PBE run on Ta₂TiGe₂Si₄ (C222), (001) slab, 20.1 Å film finished: work function φ = 4.18 eV
HSE06@PBE run on Zr3Cl2F4, sheet finished: calculated Eg = 1.94 eV
PBEsol run on Mo4FeCoB4 (P4/m) (remark: doubtful: it includes the strain energy of another functional's geometry) finished: enthalpy of formation = -0.48 eV/atom
PBE run on LiErO₂ (I4₁/amd) (remark: doubtful: the run may have ended in a false, metastable or unconverged electronic or spin state) finished: maximum atom-resolved spin moment = 2.837 μB
PBEsol run on LiSbTe₂ (P3̄m1) finished: Debye temperature ΘD from the average sound velocity = 209.7 K
PBE+D3(BJ) run on alpha-divanadium pentoxide finished: unit-cell edge length a = 3.545 Å, lattice parameter b = 11.59 Å, c-axis lattice parameter = 4.405 Å, volumetric mass density = 3.337 g/cm^3, mean distance to the closest neighbouring atom = 1.696 Å, mean interlayer distance = 4.405 Å; vs experiment: a = 11.493, b = 3.562, c = 4.369 Å (powder X-ray diffraction, on the paper's own axes), density = 3.357 g/cm³
r2SCAN run on HfSi₃O₈ (Immm) finished: hole conductivity effective mass (directional harmonic mean) = 1.554 m_0
PBEsol run on carborundum (P3m1), N(C) (site 2 of 5), 1 in 20 finished: calculated largest Eg near the Fermi energy = 1.089 eV, calculated highest occupied to lowest unoccupied eigenvalue gap = 0.000 eV; vs experiment: undoped SiC (6-layer polytype, P63mc): band gap = 3.02 eV (optical)
HSE06 run on SnSSe (P21/m), sheet, 1 layer finished: electron affinity χ = 5.02 eV
r2SCAN run on InGaAlAs₃ (P3m1), neutral V(As) (next to 3 Al and 1 In), 24-atom cell (remark: doubtful: the moment doesn't fit the electron count, so bands are partly filled on this k-mesh) finished: net magnetic moment of the simulation cell (spin only) = 0.776 μB, maximum atom-resolved spin moment = 0.049 μB
PBEsol run on KNaBaSnO₄ (P1̄) finished: Na–neighbour distance averaged over the 5 closest atoms = 2.530 Å
LDA run on CuAsN₂ (I4̄2d), (110) slab, 4.8 Å film finished: mean distance to the closest neighbouring atom = 1.830 Å, z_max − z_min of the slab's atomic positions = 3.565 Å, shortest interatomic distance d_min = 1.812 Å
rev-vdW-DF2 run on graphite (carbon) (P6₃/mmc), neutral V(C) (site 1 of 2), 36-atom cell, from the pure elements finished: energy of formation = 7.81 eV
r2SCAN+rVV10 run on Ge₂BiSbTe₅ (R3m), Hf(Bi), 1 in 4 finished: ΔE_sub = -1.20 eV
rev-vdW-DF2 run on ordered W₀.₅Mo₀.₅STe (Cm) finished: hole conductivity effective mass (directional harmonic mean) = 1.539 m_0
PBEsol run on gallium sesquioxide, (0001)-cut slab, about 9 Å thick, with Al for the outermost Ga finished: electron affinity χ = 3.81 eV